First-principles data

crystal & space group & theory & vibrationally corrected equilibrium volume at 300 K (machine learning interatomic potential) [Å3/atom] & experimental value \\
\hline
chromium tetraboride & Pnnm, #58 & a learned potential, at 300 K with vibrations, on a structure that the potential relaxed and DFT didn't & 7.40 & CrB4 (Immm): volume = 7.45 Å³/atom (diffraction) \\
Eu3InO & Pm-3m, #221 & a learned potential, at 300 K with vibrations, on a structure that the potential relaxed and DFT didn't & 26.67 & - \\
molybdenum triboride & R-3m, #166 & a learned potential, at 300 K with vibrations, on a structure that the potential relaxed and DFT didn't & 9.17 & - \\
TiIrGe & Pnma & a learned potential, at 300 K with vibrations, on a structure that the potential relaxed and DFT didn't & 15.21 & - \\
C5Hf6 & C2/m, #12 & a learned potential, at 300 K with vibrations, on a structure that the potential relaxed and DFT didn't & 13.72 & - \\